Computed values

We ran PET-OMat-S (machine-learned potential) on IrCo4Ni2 (space group Cm) (+5.4% shear strain between [100] and [010]) and found that its energy difference ΔE with respect to the unstrained lattice is 8.111 meV atom⁻¹ and its shear stress σs is 4.181 GPa.

We ran MACE-MPA-0 (machine-learned potential) on Ba2TiPbO6 (space group Fm-3m) (remark: without LO-TO splitting) and found that its highest phonon wavenumber at q = 0 (without LO–TO splitting) is 691 cm^-1.

When CoNi3O4 (space group P2/m) (+0.75% uniaxial strain along [100]) is calculated with DFT (PBEsol), the a is 5.118 Å, the unit-cell parameter b is 2.869 Å, the unit-cell edge length c is 5.084 Å, the mass per unit volume is 7.039 g/cc, the avg. NN distance rNN is 2.059 Å and the shortest O–neighbor distance in the first coordination shell is 2.058 Å.

When LiNbO3-type lithium tantalate (+1.6% uniaxial strain along [0001]) is calculated with DFT (PBEsol), the a is 5.116 Å, the unit-cell edge length c is 13.99 Å, the mass per unit volume is 7.410 g/cc, the avg. NN distance rNN is 1.939 Å, the shortest Li–neighbor distance in the first coordination shell is 2.042 Å and the distance from Li to its farthest first-shell neighbor is 2.277 Å. In experiments on unstrained LiTaO3 (R3c), a = 5.143, c = 13.756 Å (single crystal) and the density is 7.454 g/cm³.

When hafnium indium nitride (Hf3InN4) (space group Pm-3m) is calculated with DFT (PBE), the formation energy is -1.05 eV per atom.

When YScGaN3 (space group I4mm) is calculated with DFT (PBEsol), the V/N is 12.0 Å³/atom.

We ran mBJ on InSbSe3 (space group R3m) (-1.5% biaxial strain in the (0001) plane) and found that its hole conductivity effective mass (directional harmonic mean) is 0.591 m₀.

When rock-salt lead selenide is calculated with DFT (PBEsol), the V/N is 28.3 Å³/atom. In the lab, PbSe (Fm-3m) shows a volume of 28.71 Å³/atom (diffraction).

When intermetallic Mg2CeCu9 (space group P63/mmc) (-3% biaxial strain in the (11-20) plane) is calculated with DFT-LDA, the mean density of states in a window of roughly ±0.4 eV centred on EF is 0.826 states/eV per atom, the energy difference ΔE with respect to the unstrained lattice is 17.60 meV atom⁻¹ and the direction-averaged in-plane stress σip (positive for tension) is -7.015 GPa.

We ran PET-OMAD-S (machine-learned potential) on kesterite Cu2ZnSnSe4 (space group I-4) (-4.5% uniaxial strain along [001]) and found that its V/N is 22.4 Å³/atom. Experimentally, unstrained Cu2ZnSnSe4 (I-42m) has a volume of 22.93 Å³/atom (diffraction).

When CoSe (space group P63/mmc) (-3.6% uniaxial strain along [0001], other dimensions held) is calculated with DFT-LDA (remark: doubtful), the average electron speed at the Fermi level is 3.511 10⁵ m/s.

We ran r2SCAN+D3(BJ) on hafnium titanium sulfide (HfTiS4) (space group P-3m1) (+1% biaxial strain in the (0001) plane) and found that its out-of-plane strain normal to (0001) is -0.438 %.

We ran PET-OMat-S (machine-learned potential) on hafnium titanium vanadium nitride (HfTiVN3) (space group P3m1) (+0.8% biaxial strain in the (10-10) plane) and found that its V/N is 10.2 Å³/atom.

When Cd3ZnMg2SSe5 (space group P3m1) is calculated with PET-OMAD-S (machine-learned potential), the formation energy is -0.79 eV per atom.

We ran DFT (PBE) on CsMnI3 (cesium manganese iodide) (space group P63/mmc) (+3.6% shear strain between [1-100] and [0001]) and found that its avg. NN distance rNN is 3.156 Å, its shortest Cs–neighbor distance in the first coordination shell is 4.153 Å and its distance from Cs to its farthest first-shell neighbor is 4.441 Å.

When Sn2Ge3Si3 (space group P3m1) is calculated with DFT (r2SCAN), the a is 4.098 Å, the unit-cell edge length c is 13.54 Å, the mass per unit volume is 4.550 g/cc and the avg. NN distance rNN is 2.470 Å.

We ran DFT (PBEsol) on Li2HgI4 (space group P-42m) and found that its V/N is 35.6 Å³/atom.

We ran hybrid DFT (HSE06) on tetragonal PbTiO3 (space group P4mm) (+1.6% uniaxial strain along [110]) and found that its computed band gap is 2.86 eV.

We ran optB88-vdW on SnSi2C3 (space group P3m1) and found that its CBM effective mass is 0.32 m₀.

We ran DFT (PBEsol) on a sheet of SbOBr and found that its average in-plane Young's modulus of the sheet is 51.62 N/m.

We ran DFT (r2SCAN) on cinnabar-type mercury telluride and found that its computed minimum direct band gap is 0.725 eV. In the lab, HgTe (zincblende, F-43m) shows a band gap of 0.0 eV (298 K, zero-gap, direct).

We ran DFT (PBE) on antifluorite sodium selenide (-2% uniaxial strain along [001]) and found that its lowest optical phonon frequency at Γ (imaginary shown as negative) is 155.9 cm^-1 and its average ε∞ is 3.906.

When ZrGeO4 (space group Cmmm) is calculated with DFT (PBEsol), the lowest optical phonon frequency at Γ (imaginary shown as negative) is 122.7 cm^-1 and the average ε∞ is 4.934.

When magnesium zinc oxide (MgZnO2) (space group P3m1) is calculated with MACE-MPA-0+D3(BJ) (machine-learned potential), the V/N is 12.0 Å³/atom.